First-principles data

compound; space group; case; method; remark; result; measured
PtAl3 intermetallic; P-3m1; -; vdW-DF-cx; -; "density of states within about 0.2 eV of the Fermi energy 0.345 states/eV per atom; average electron speed at the Fermi level 6.923 10⁵ m/s"; -
RuCu2Al; Pmmm; -; DFT-PBEsol; -; "density of states within about 0.2 eV of the Fermi energy 0.356 states/eV per atom; average electron speed at the Fermi level 4.970 10⁵ m/s; G_H 77.33 GPa; E_VRH 204.4 GPa; orientationally averaged unscreened plasma frequency 4.837 eV; directionally averaged resistivity–mean free path product 13.23 10⁻¹⁶ Ω m²"; -
L11 PdPt; -; -; TASK; -; "density of states within about 0.2 eV of the Fermi energy 1.785 states/eV per atom; average electron speed at the Fermi level 3.600 10⁵ m/s"; -
Ca2Pt3Sb (calcium platinum antimonide); R-3m; -; LDA (VWN); -; density of states within about 0.2 eV of the Fermi energy 0.429 states/eV per atom; -
InMn2SbO6; R3; -; DFT-PBEsol; not the ground state; "density of states within about 0.2 eV of the Fermi energy 0.265 states/eV per atom; near-E_F spin polarization 90.99 %; largest on-site spin moment 4.181 Bohr magnetons"; InMn2SbO6 (alloy, R3): ordered moment 3.2 μB (for Mn, 2 K, neutron powder diffraction)
Zn4RhNi intermetallic; I4/mmm; -; DFT-HSE06; -; "density of states within about 0.2 eV of the Fermi energy 0.332 states/eV per atom; G_H 44.93 GPa; E_VRH 118.2 GPa; Poisson's ratio (Hill) 0.315"; -
TiTaSb (titanium tantalum antimonide); I4/mmm; +5.4% shear, axes [001] and [110]; DFT (LDA); -; "density of states within about 0.2 eV of the Fermi energy 0.616 states/eV per atom; E_strain 5.759 meV/atom; shear stress component 1.858 GPa"; -
MoPt; Pmma; +3.6% shear strain between [010] and [001]; DFT-PBEsol; -; "density of states within about 0.2 eV of the Fermi energy 0.731 states/eV per atom; average electron speed at the Fermi level 3.739 10⁵ m/s; E_strain 8.472 meV/atom; shear stress component 5.026 GPa"; -
Sc6Mg2NO; Fm-3m; -; DFT-PBEsol; doubtful: the average over energy may be far from the value at the Fermi level itself, and can even change the other way; density of states within about 0.2 eV of the Fermi energy 0.803 states/eV per atom; -
AuCd4 intermetallic; I4/mmm; -; r²SCAN+SOC; -; density of states within about 0.2 eV of the Fermi energy 0.281 states/eV per atom; -
CeCo2P2 (cerium cobalt phosphide); I4/mmm; -; DFT-PBEsol; doubtful; density of states within about 0.2 eV of the Fermi energy 0.834 states/eV per atom; -
TaZnGe2 (tantalum zinc germanide); P4/mmm; -; WC; -; "density of states within about 0.2 eV of the Fermi energy 0.443 states/eV per atom; average electron speed at the Fermi level 7.620 10⁵ m/s"; -